| Compound | Symmetry | Case | Method | Remark | Ionisation potential from a semi-local functional [eV] | Semi-local DFT electron affinity (EA) [eV] | measured |
|---|---|---|---|---|---|---|---|
| Rb₂Cd₃SnP₄ (rubidium cadmium tin phosphide) | P3̄m1 | (0001) surface plane | r²SCAN+rVV10 | - | 1.49 | 0.90 | - |
| ZnBeO₂ (zinc beryllium oxide) | Pna2₁ | (100) surface plane | r²SCAN+rVV10 | about 0.5 eV more on a face of like energy | 6.70 | 3.20 | - |
| Pr₃Si₆N₁₁(110) surface | P4bm | atoms: as cut | r²SCAN+rVV10 | 4f levels left out | 4.06 | 0.74 | - |
| ScV₃O₉ (scandium vanadium oxide) | C2/c | (100) surface plane | r²SCAN+rVV10 | - | 8.31 | 5.33 | - |
| K₂PdF₅ (potassium palladium fluoride) | Cmcm | (110) surface plane | r²SCAN+rVV10 | about 2.1 eV more on a face of like energy | 4.08 | 2.84 | - |
| BaGa₄O₇ (barium gallium oxide) | C2/c | (001) surface plane | r²SCAN | about 1.2 eV less on a face of like energy | 6.33 | 3.24 | - |
| α-bismuth tantalate(010) surface | - | - | r²SCAN | - | 5.24 | 1.70 | - |
| CuGaSnS4 | Imma | (110) surface | r²SCAN+rVV10 | - | 5.73 | 4.75 | - |
| wurtzite gallium nitride(101̄0) surface | P6₃mc | against: CdTe | r²SCAN+rVV10 | - | 6.01 | 3.69 | electron affinity = 4.06 eV ((10-10) face, scanning tunnelling spectroscopy in vacuum); GaN (P63mc): ionisation energy = 7.5 eV (p-type; sum of electron affinity and band gap) |
| BaSiN₂(001) surface | Cmce | - | r²SCAN+rVV10 | - | 3.59 | 0.19 | - |
| ordered ZnTe₀.₂₅Se₀.₅S₀.₂₅(110) surface | I4̄2m | - | r²SCAN+D3 | - | 5.80 | 3.85 | - |
| Pb₃(PO₄)₂ (lead phosphate) | C2/c | (100) surface plane | r²SCAN | - | 5.62 | 1.54 | - |
| orthorhombic lanthanum scandate(100) surface | - | atoms: as cut, against: GaAs | r²SCAN | - | 7.45 | 2.93 | - |
| LiTaO2 | P63/mmc | (11-20) surface | r²SCAN | - | 3.50 | 1.36 | - |
| stannite Cu2ZnGeS4 | I-42m | (102) surface | r²SCAN+rVV10 | - | 5.39 | 4.43 | - |
| KInCr2O8 | R-3 | (0001) surface, atoms: as cut, against: CdTe | r²SCAN+rVV10 | - | 6.40 | 3.45 | - |
| In2SnBr6 | R3 | (0001) surface | r²SCAN+rVV10 | - | 6.23 | 4.12 | - |
| ilmenite sodium bismuthate(011̄2) surface | R3̄ | - | r²SCAN+rVV10 | - | 7.36 | 5.64 | - |
| AgZnGaTe₃ (silver zinc gallium telluride) | I4̄2d | (110) surface plane | r²SCAN+rVV10 | - | 5.21 | 4.29 | - |
| CdBe₄Te₅ (cadmium beryllium telluride) | I4̄ | (312) surface plane, against: water | r²SCAN+rVV10 | - | 5.41 | 3.04 | - |
| Ga₄GeSb₂Te(102) surface | I4̄ | against: water | r²SCAN+rVV10 | - | 4.68 | 3.97 | - |
| rubicline (RbAlSi₃O₈) | - | (001) surface plane | r²SCAN+rVV10 | - | 7.12 | 1.55 | - |
| ordered K₀.₅Li₀.₅BiS₂(011̄8) surface | R3̄m | - | r²SCAN+rVV10 | - | 4.77 | 2.99 | - |
| BaTa₂O₆ (barium metatantalate) | Fm3̄m | (100) surface plane, atoms: as cut | r²SCAN | - | 6.32 | 3.82 | - |